PET-OMat-S (machine-learned potential) gives NdAlO3 in R-3c an elastic constant C44 of 112.8 GPa, a Poisson's ratio (Hill average) of 0.237, a longitudinal speed of sound in a polycrystal of 7.172 km/s, a transverse speed of sound in a polycrystal of 4.211 km/s and an elastic Debye temperature of 627.6 K.

PET-OMat-S (machine-learned potential) gives As8Mg4SiSn3 in P3m1 an elastic constant C44 of 14.40 GPa.

GGA-PBE gives Li3Pb in Fm-3m (fixed Li3Ga cell) an elastic constant C44 of 41.58 GPa, a Poisson's ratio (Hill average) of 0.281, a longitudinal speed of sound in a polycrystal of 3.638 km/s, a transverse speed of sound in a polycrystal of 2.008 km/s and an elastic Debye temperature of 263.1 K.

PET-OMat-S (machine-learned potential) predicts that N2NbTa in P-6m2 has an elastic constant C44 of 192.1 GPa.

GGA-PBE gives Ge7SiSn2 in R3m an elastic constant C44 of 33.45 GPa, a Poisson's ratio (Hill average) of 0.224, a Vickers hardness (empirical estimate) of 5.474 GPa, a longitudinal speed of sound in a polycrystal of 4.548 km/s, a transverse speed of sound in a polycrystal of 2.713 km/s and an elastic Debye temperature of 301.4 K.

SevenNet-0 (machine-learned potential) predicts that BaTiTe3 in P63/mmc has an elastic constant C44 of 1.59 GPa, a Poisson's ratio (Hill average) of 0.446, a longitudinal speed of sound in a polycrystal of 2.396 km/s, a transverse speed of sound in a polycrystal of 0.751 km/s and an elastic Debye temperature of 80.10 K.

PET-MAD-S 1.6 (machine-learned potential) gives GaInO3 in P6_3/mmc an elastic constant C44 of 103.6 GPa, a Poisson's ratio (Hill average) of 0.306, a longitudinal speed of sound in a polycrystal of 6.741 km/s, a transverse speed of sound in a polycrystal of 3.564 km/s and an elastic Debye temperature of 525.6 K.

When Fe (Im-3m) is measured, the longitudinal speed of sound is 5.96 km/s. When Fe (cubic) is measured, the Poisson's ratio is 0.2945 (298 K). When Fe (phase not stated) is measured, the transverse speed of sound is 3240 m/s (Armco iron (commercially pure)) and the Debye temperature is 453 K (32 to 95 K, calorimetric, fit over the temperature range). GGA-PBEsol predicts that iron in Fm-3m (remark: doubtful) has an elastic constant C44 of 270.1 GPa, a Poisson's ratio (Hill average) of 0.249, a longitudinal speed of sound in a polycrystal of 7.862 km/s, a transverse speed of sound in a polycrystal of 4.542 km/s and an elastic Debye temperature of 696.9 K.

LDA gives PbS2Zn in P3m1 an elastic constant C44 of -31.00 GPa.

PET-OMat-S (machine-learned potential) predicts that CsNaAu2 in P4/mmm has an elastic constant C44 of 7.36 GPa.

GGA-PBE predicts that HgSeTe2Zn2 in I-4m2 has an elastic constant C44 of 23.68 GPa, a Poisson's ratio (Hill average) of 0.315, a longitudinal speed of sound in a polycrystal of 3.314 km/s, a transverse speed of sound in a polycrystal of 1.723 km/s and an elastic Debye temperature of 185.4 K.

Measurements on Au (Fm-3m) find a C44 of 43.6 GPa (fcc, single crystal). r²SCAN+rVV10 predicts that Au in Fm-3m has an elastic constant C44 of 30.17 GPa.

In the lab, ZrC (Fm-3m) shows a C44 of 159 GPa (rock salt, single crystal), a Poisson's ratio of 0.19 (cubic), a longitudinal speed of sound of 8.24 km/s (298 K) and a Debye temperature of 649 K (calorimetric, per gram-atom basis, average or preferred value, low-temperature heat capacity). LDA predicts that rock-salt zirconium monocarbide has an elastic constant C44 of 162.0 GPa, a Poisson's ratio (Hill average) of 0.209, a longitudinal speed of sound in a polycrystal of 8.414 km/s, a transverse speed of sound in a polycrystal of 5.102 km/s and an elastic Debye temperature of 724.9 K.

SevenNet-l3i5 (machine-learned potential) predicts that BLiSe4Si in I-4 has an elastic constant C44 of 23.94 GPa, a Poisson's ratio (Hill average) of 0.257, a longitudinal speed of sound in a polycrystal of 3.749 km/s, a transverse speed of sound in a polycrystal of 2.145 km/s and an elastic Debye temperature of 250.9 K.

MACE-MPA-0 (machine-learned potential) predicts that Co2FeNi4Pt in P-4m2 has an elastic constant C44 of 135.5 GPa, a Poisson's ratio (Hill average) of 0.291, a longitudinal speed of sound in a polycrystal of 5.711 km/s, a transverse speed of sound in a polycrystal of 3.103 km/s and an elastic Debye temperature of 453.5 K.

SevenNet-l3i5 (machine-learned potential) gives AlLa2O6Y in R-3 an elastic constant C44 of 42.89 GPa, a Poisson's ratio (Hill average) of 0.336, a longitudinal speed of sound in a polycrystal of 5.898 km/s, a transverse speed of sound in a polycrystal of 2.934 km/s and an elastic Debye temperature of 413.1 K.

SevenNet-0 (machine-learned potential) predicts that MgNaPt4 in P-6 has an elastic constant C44 of 20.86 GPa, a Poisson's ratio (Hill average) of 0.396, a longitudinal speed of sound in a polycrystal of 3.538 km/s, a transverse speed of sound in a polycrystal of 1.467 km/s and an elastic Debye temperature of 195.6 K.

MACE-MPA-0 (machine-learned potential) predicts that TiRhCoAl in P4mm has an elastic constant C44 of 92.17 GPa, a Poisson's ratio (Hill average) of 0.322, a longitudinal speed of sound in a polycrystal of 6.309 km/s, a transverse speed of sound in a polycrystal of 3.234 km/s and an elastic Debye temperature of 454.2 K.

In experiments on Rh (Fm-3m), the C44 is 184 GPa (single crystal), the Poisson's ratio is 0.26 (polycrystal, 295 K), the longitudinal speed of sound is 6190 m/s, the transverse speed of sound is 3.64 km/s (polycrystal) and the Debye temperature is 480.15 K. GGA-PBEsol gives Rh in Fm-3m an elastic constant C44 of 214.8 GPa, a Poisson's ratio (Hill average) of 0.252, a longitudinal speed of sound in a polycrystal of 6.501 km/s, a transverse speed of sound in a polycrystal of 3.744 km/s and an elastic Debye temperature of 519.5 K.

EAM (force field) predicts that Fe2NiPd in P4/mmm has an elastic constant C44 of 77.62 GPa and a Poisson's ratio (Hill average) of 0.356.

PBE+D3(BJ) gives I4MnPb in R-3m (fixed PbCdI4 cell) an elastic constant C44 of 4.96 GPa, a largest spin moment on one atom of 4.502 μB and a Poisson's ratio (Hill average) of 0.263.

r²SCAN predicts that AlLi2Ti in Fm-3m has an elastic constant C44 of 78.74 GPa, a Poisson's ratio (Hill average) of 0.182, a longitudinal speed of sound in a polycrystal of 7.164 km/s, a transverse speed of sound in a polycrystal of 4.466 km/s and an elastic Debye temperature of 598.2 K.

SevenNet-l3i5 (machine-learned potential) predicts that RuCo2NiSi8 in P4/mmm has an elastic constant C44 of 54.92 GPa, a Poisson's ratio (Hill average) of 0.429, a longitudinal speed of sound in a polycrystal of 6.315 km/s, a transverse speed of sound in a polycrystal of 2.223 km/s and an elastic Debye temperature of 316.1 K.

SevenNet-l3i5 (machine-learned potential) predicts that AsMnPV in P3m1 has an elastic constant C44 of 108.0 GPa, a Poisson's ratio (Hill average) of 0.346, a longitudinal speed of sound in a polycrystal of 6.078 km/s, a transverse speed of sound in a polycrystal of 2.946 km/s and an elastic Debye temperature of 405.8 K.

SevenNet-l3i5 (machine-learned potential) gives C3Mo2Ti in P-6m2 an elastic constant C44 of 91.40 GPa, a Poisson's ratio (Hill average) of 0.333, a longitudinal speed of sound in a polycrystal of 8.243 km/s, a transverse speed of sound in a polycrystal of 4.121 km/s and an elastic Debye temperature of 629.8 K.

PET-OMat-S (machine-learned potential) predicts that GeNi4Si3 in R3 has an elastic constant C44 of 24.49 GPa.

MACE-MPA-0 (machine-learned potential) gives AlBi2FeO6 in R3 (remark: not the ground state) an elastic constant C44 of 41.17 GPa, a Poisson's ratio (Hill average) of 0.299, a longitudinal speed of sound in a polycrystal of 4.592 km/s, a transverse speed of sound in a polycrystal of 2.456 km/s and an elastic Debye temperature of 353.3 K.

As measured, TiN (Fm-3m) has a C44 of 163 GPa (cubic), a Poisson's ratio of 0.222 (ceramic, hot isostatically pressed at 180 MPa, about 99.3% dense, vibrating discs), a longitudinal speed of sound of 9.4 km/s (Brillouin scattering), a transverse speed of sound of 5.72 km/s (Brillouin scattering) and a Debye temperature of 650 K. AM05 gives rock-salt TiN in Fm-3m an elastic constant C44 of 167.7 GPa, a Poisson's ratio (Hill average) of 0.231, a longitudinal speed of sound in a polycrystal of 10.15 km/s, a transverse speed of sound in a polycrystal of 6.001 km/s and an elastic Debye temperature of 940.9 K.

SevenNet-l3i5 (machine-learned potential) gives GeSi in P3m1 an elastic constant C44 of 35.44 GPa, a Poisson's ratio (Hill average) of 0.291, a Vickers hardness (empirical estimate) of 5.814 GPa, a longitudinal speed of sound in a polycrystal of 5.861 km/s, a transverse speed of sound in a polycrystal of 3.184 km/s and an elastic Debye temperature of 377.3 K.

GGA-PBE predicts that AlPd in Pm-3m (fixed PdIn cell) has an elastic constant C44 of 20.86 GPa, a Poisson's ratio (Hill average) of 0.304, a longitudinal speed of sound in a polycrystal of 3.158 km/s, a transverse speed of sound in a polycrystal of 1.675 km/s and an elastic Debye temperature of 211.8 K.

Experiment gives Pd (Fm-3m) a C44 of 71.2 GPa (0 K, adiabatic), a Poisson's ratio of 0.394 (fcc), a longitudinal speed of sound of 4540 m/s (fcc, 293 K), a transverse speed of sound of 1900 m/s (fcc) and a Debye temperature of 274 K (fcc). GGA-PBEsol predicts that fcc palladium has an elastic constant C44 of 77.78 GPa, a Poisson's ratio (Hill average) of 0.379, a longitudinal speed of sound in a polycrystal of 4.784 km/s, a transverse speed of sound in a polycrystal of 2.109 km/s and an elastic Debye temperature of 290.1 K.

PET-OMat-S (machine-learned potential) predicts that CuNiRu2 in R3m has an elastic constant C44 of 85.57 GPa, a Poisson's ratio (Hill average) of 0.296, a longitudinal speed of sound in a polycrystal of 5.724 km/s, a transverse speed of sound in a polycrystal of 3.081 km/s and an elastic Debye temperature of 437.7 K.